According to HSE06+D3(BJ), C12H6N2O2S2 (P2_1/c, no. 14) (under an applied pressure of 6 GPa) has a theoretical bandgap of 1.33 eV. At the HSE06@PBE level, LaHfNO2 (Pmma) (at 2.5 GPa) shows a theoretical bandgap of 2.50 eV. In the lab, LaHfNO2 (Pnma) at ambient pressure shows a band gap of 3.35 eV.